- NiTlF₆ (R3̄, no. 148): DFT-r2SCAN calculated density 6.059 g/cm^3, mean NN distance 1.899 Å, c-axis lattice parameter 14.00 Å, mean Ni-site bond distance (CN = 6) 1.860 Å
- AlZnSr₄ (P4/mmm, no. 123): DFT-r2SCAN calculated density 3.219 g/cm^3, mean NN distance 3.388 Å, a 3.979 Å, c-axis lattice parameter 14.43 Å, average first-shell bond length around the Sr site 3.794 Å
- Mg2Mn2SeTe3 (P-4m2): DFT-HSE06 (remark: not the ground state) calculated density 4.085 g/cm^3, mean NN distance 2.716 Å, a 4.481 Å, c-axis lattice parameter 12.56 Å, mean Mn-site bond distance (CN = 4) 2.689 Å
- CuLaSi (I4̄m2, no. 119): DFT-r2SCAN calculated density 5.957 g/cm^3, mean NN distance 2.654 Å, a 4.224 Å, c-axis lattice parameter 14.41 Å, mean Cu-site bond distance (CN = 3) 2.426 Å
- ordered Zn₀.₇₅Cd₀.₂₅Te (P4̄3m, no. 215): DFT-r2SCAN calculated density 5.635 g/cm^3, mean NN distance 2.680 Å, a 6.226 Å, average distance from Cd to its 4 nearest neighbors 2.800 Å, average distance from Zn to its 4 nearest neighbors 2.663 Å
- cubic manganese hexafluorozirconate (Fm3̄m, no. 225): DFT-HSE06 calculated density 3.072 g/cm^3, mean NN distance 2.022 Å, a 8.254 Å, mean Zr-site bond distance (CN = 6) 2.009 Å; vs experimental value: density = 3.177 g/cm³ (cubic, ordered ReO3 type, X-ray density), a = 8.177 Å (300 K, powder X-ray diffraction)
- K2NaInF6 (Fm-3m): DFT-HSE06 calculated density 3.416 g/cm^3, mean NN distance 2.283 Å, a 8.625 Å, average distance from K to its 12 nearest neighbors 3.051 Å
- indium antimonide, +2.4% strain applied along the [110] axis: DFT-r2SCAN calculated density 5.515 g/cm^3, mean NN distance 2.841 Å, smallest first-neighbour distance of indium 2.841 Å, longest In bond length in the first coordination shell 2.859 Å, mean ε_trans -0.637 %; vs experimental value: unstrained InSb (F-43m): density = 5.775 g/cm³ (298 K)